Calculations on Si vacancy in Ni2Si in Pnma with RPBE + dilute-defect thermodynamics (remark: not checked against measurements) yield an effective formation energy at low temperature (stoichiometric crystal) of 0.91 eV. With DFT-PBEsol, we obtain for NiAs-type NiBi in P63/mmc (remark: not checked against measurements) a product ρλ of resistivity and mean free path (constant mean free path, along a) of 7.96 ×10⁻¹⁶ Ω m², a product ρλ of resistivity and mean free path (constant mean free path, along c) of 10.9 ×10⁻¹⁶ Ω m² and a product ρλ of resistivity and mean free path (constant mean free path, averaged over directions) of 8.74 ×10⁻¹⁶ Ω m². Calculations on the intermediate in the aqueous cleavage of the Ti-N bond of Ti(OH)3-NH2 (a cluster model of the oxidised surface of a nitride of Ti) by HF (3 further explicit waters, etchant at 1 mol/L, a path on which the metal first binds the new group; at this point: with the bond whole and a new group other than water on the metal) with ωB97M-V/SMD//B3LYP-D4 yield a Ti-N Wiberg bond order (bond to the leaving group) of 0.39, an intrinsic atomic orbital charge on the central Ti of 1.46 e, an intrinsic atomic orbital charge on the leaving N of -0.78 e and a Ti-F Wiberg bond order (new bond) of 0.63. With HISS, we obtain for H interstitial defect in the vicinity of the orthorhombic Hf0.5Zr0.5O2(100)/a-SiO2 interface (1.4 Å deep in the amorphous SiO2 measured from interface #2, number of bonds: 1 to O for charge +1 e, 1 to Hf and 1 to Zr for charge -1 e) (remark: one site in one model; shallow levels aren't counted; its depth differs with its charge) a stable charge with the Fermi level at the VBM of orthorhombic Hf0.5Zr0.5O2 of 1 e and a stable charge with the Fermi level at the CBM of orthorhombic Hf0.5Zr0.5O2 of -1 e. Calculations on an N atom (bonded to 5 Ti at 2.13 to 2.21 Å and 1 Zr at 2.25 Å; in the electrode's outer plane) in a stack of non-crystalline ZrO2 confined between the (001) faces of two TiN electrodes with DFT (r2SCAN) (remark: one small model of the interface; the stack has a lower, rebuilt form) yield a Bader charge of N (ground state) of -1.84 e. With DFT (r2SCAN), we obtain for an In atom (bonded to 5 O; 3.77 Å from the defect) at an O vacancy holding one H (charge +1; as H on metal; the missing O was bonded to 4 In; nearest metals In at 2.2 Å, In at 2.3 Å, In at 2.4 Å, In at 2.5 Å and In at 3.7 Å) in amorphous In-Ga-O with In:Ga = 1:1 (remark: not checked against measurements; a learned potential made the glass; without the cell's charged background, about 0.2 eV higher per unit of positive charge; with the core hole its sign may differ) an initial-state In 1s binding-energy shift (relative to its element's mean in the defect-free film) of 0.36 eV and an initial-state In 1s binding-energy shift (relative to the same atom without the defect) of 0.12 eV. With r²SCAN ΔSCF on HSE06 geometries, we obtain for a Hf atom (bonded to 2 H at 1.92 to 2.00 Å and 6 O at 2.09 to 2.57 Å; bonded to the added H; 1.3 Å into the monoclinic HfO2 from the interface) at an O vacancy with added 2 H (charge -2; 1.2 Å into the monoclinic HfO2 from the interface) in a stack of HfO2 (monoclinic, (001) orientation) on SiO2 (amorphous) (remark: atoms' shifts narrowly missed their lab check; one small model of the interface; the frozen core made Hf's shifts 21% too large in test molecules) a core-level Hf 4f binding-energy shift (relative to the same atom without the defect) of -2.50 eV. Calculations on atomic O adsorbed on bare hexagonal La2O3(0001) (coverage 0.83 per nm²) with HSE06-D3//r²SCAN+rVV10 (remark: not checked against measurements) yield an adsorption energy (negative if bound) of -2.71 eV and an adsorption energy (against half a free O2 molecule) of 0.01 eV. Calculations on an N atom (in CH5AlN; bonded to 2 H and Al; accepting 2 H bonds from N, donating an H bond to N) of the adsorbed product of the step N-AlMe2* + NH3 → N-AlMe(NH2)* + CH4 (earlier: AlMe3 monomer binds at N-H and loses Me as CH4) on AlN(10-10) with one NH2 adsorbed at each top-layer Al site and one H at each top-layer N site (coverage 1.08 × 10¹⁴ cm⁻²) with HSE06 ΔSCF on r²SCAN+rVV10 geometries (remark: not checked against measurements; the product may have lower forms) yield a core-level N 1s binding-energy shift (relative to N bonded to 3 H in gaseous NH3) of -3.80 eV. Calculations on the (110) surface of Mo (molybdenum) in #229 with rev-vdW-DF2 (remark: not checked against measurements) yield a work function of 4.8 eV. Experiment gives the (110) surface of Mo (Im-3m) a work function of 4.95 eV ((110) face). Calculations on aqueous Si-O scission with H2F3⁻ as the etching species (Si(OSiH3)2(OH)-OSiH3 cluster for SiO2) (explicit solvation by 3 further H2O, 1 mol dm⁻³ etchant, by an associative mechanism) with PBE0-D3(BJ)/SMD//B3LYP-D4 (remark: this method missed its lab check) yield a Gibbs energy of the reactant complex relative to the separated reactants (25 °C) of 20.1 kJ/mol, a Gibbs energy of the first transition state relative to the separated reactants (Si-F forms and 2 H transfers, 25 °C) of 56.2 kJ/mol, a Gibbs energy of the first intermediate relative to the separated reactants (adduct, 25 °C) of 41.4 kJ/mol, a Gibbs energy of the second transition state relative to the separated reactants (H transfer, 25 °C) of 45.1 kJ/mol, a Gibbs energy of the second intermediate relative to the separated reactants (adduct, 25 °C) of 42.6 kJ/mol and a Gibbs energy of the third transition state relative to the separated reactants (Si-O breaks, 25 °C) of 47.5 kJ/mol. With scalar-relativistic r²SCAN, we obtain for an isolated Ba⁰–Bi⁰ atom pair (lowest electronic state obtained, classical binary collision, repulsive part of the potential only, bismuth on barium at rest, incident energy in the lab frame) (remark: not checked against measurements) a nuclear stopping cross section (at 252 eV) of 816 eV Å², a nuclear stopping cross section (at 757 eV) of 1540 eV Å², a nuclear stopping cross section (at 2522 eV) of 2910 eV Å² and a nuclear stopping cross section (at 7565 eV) of 4840 eV Å².